| Formula | Symmetry | Case | Functional | Remark | Result | observed |
|---|---|---|---|---|---|---|
| Pb2SnHfO6 | P4/mmm | - | SevenNet-l3i5 (machine-learned potential) | - | volume 14 Å³/atom | - |
| Ge2SiC | P-6m2 | at 6 GPa | LDA | doubtful: it relaxed to a cell whose proportions differ from the given one's by over 8% | volume 15 Å³/atom | - |
| Ga3N2As | P3m1 | (0001) plane strained biaxially by +1%, remaining dimensions unchanged | r2SCAN | - | mean distance to the nearest neighbour 2.037 Å; shortest distance from N to its first shell of neighbours 1.950 Å; longest distance from N to its first shell of neighbours 2.083 Å | - |
| Au5Pd3Sn8 | P-3m1 | -0.75% biaxial strain in the (0001) plane | WC | - | density of states within about 0.4 eV of the Fermi level 0.365 states/eV per atom | - |
| B1 InN | - | - | LDA | - | volume 12 Å³/atom | InN (P63mc): volume 15.39 Å³/atom (diffraction) |
| Cd2HgSeTe2 | I-4m2 | at the lattice parameters of HgZn2SeTe2 | PBE | without LO-TO splitting | highest zone-center phonon frequency 204 cm-1 | - |
| InCl3 | - | two-dimensional (2D) nanosheet | LDA | - | ionization energy 8.4 eV | - |
| Al2CuB6 | C2/m | - | PBE | - | density of states within about 0.2 eV of the Fermi level 0.182 states/eV per atom | - |